Calculated properties

GGA-PBEsol predicts that orthorhombic Nb3B4 in Immm, no. 71 has an atomic volume of 10.3 Å3/atom. When it is measured, the volume is 10.97 Å³/atom (diffraction).
HSE gives FeGa6Ge2 in P-62m a computed energy band gap of 0.00 eV.
PBEsol+DMFT predicts that Fe5RhPt2 in I4/mmm (+1% biaxial strain in the (001) plane) has a largest paramagnetic-state d-shell local moment at long times of 2.234 μB and a largest instantaneous d-shell moment m_inst of 2.607 μB.
PBEsol+DMFT gives Nb2TaVSi4Sb4 in I4mm a largest paramagnetic-state d-shell local moment at long times of 0.150 μB, a largest instantaneous d-shell moment m_inst of 1.851 μB and a quasiparticle mass renormalisation of 1.124.
GGA-PBEsol gives monoclinic ordered In0.625Ga0.375As in C2/m, no. 12 (same cell size and shape as In5Ga3Sb8) a mean density of states in a window of roughly ±0.4 eV centred on E_F of 0.514 states/eV per atom.
PET-OMat-S (machine-learned potential) gives monoclinic Ba3Ag3AuIn2 in Cm, no. 8 (-0.5% equibiaxial strain in (100)) an energy relative to the unstrained structure of 0.286 meV atom⁻¹ and a mean in-plane stress σ_∥ (positive = tensile) of -0.283 GPa.
HSE gives rhombohedral Ba2PdS in R-3m, no. 166 a cell parameter a of 4.552 Å, a cell length c of 22.76 Å, a theoretical density of 5.039 g/cc and a mean distance to the closest neighbouring atom of 3.225 Å.
r²SCAN gives tetragonal Sb2InSn in P4/mmm, no. 123 (-1% equibiaxial strain in (001)) a cell parameter a of 4.271 Å, a cell length c of 6.145 Å, a theoretical density of 7.068 g/cc, a mean distance to the closest neighbouring atom of 3.020 Å, a minimum first-shell coordination distance d_min of In of 3.020 Å and a d_max from In to its first coordination shell of 3.072 Å.
HSE12s gives Y5ScNi2Zn4 in C2/m (+1% biaxial strain in the (001) plane) a mean density of states in a window of roughly ±0.4 eV centred on E_F of 0.550 states/eV per atom, an energy relative to the unstrained structure of 1.542 meV atom⁻¹ and a mean in-plane stress σ_∥ (positive = tensile) of 1.249 GPa.
v2-sregTM gives tetragonal BaLaTi2O6 in P4/mmm, no. 123 (under an applied pressure of 5 GPa) a mean density of states in a window of roughly ±0.2 eV centred on E_F of 0.265 states/eV per atom.
r²SCAN predicts that hexagonal W2TiO6 in P-6m2, no. 187 has a computed energy band gap of 0.00 eV.
GGA-PBEsol gives tetragonal Nb2FeZn in P4/mmm, no. 123 a ΔE_f of -0.03 eV per atom.
DFT-LDA gives orthorhombic Ba4AsBr5 in Immm, no. 71 a computed minimum direct band gap of 1.371 eV.
GGA-PBEsol gives monoclinic LiCdAlTe3 in Cm, no. 8 a bulk elastic modulus of 32 GPa.
GGA-PBEsol gives Mn6Bi2P in P-62m (spins ferromagnetic) a mean density of states in a window of roughly ±0.2 eV centred on E_F of 0.642 states/eV per atom, a spin polarization near the Fermi level of -41.45 % and a maximum spin magnetic moment on a single atom of 2.874 μB.
PET-OMat-S (machine-learned potential) gives orthorhombic MgAgZn2Te4 in Ama2, no. 40 a bulk elastic modulus of 39 GPa.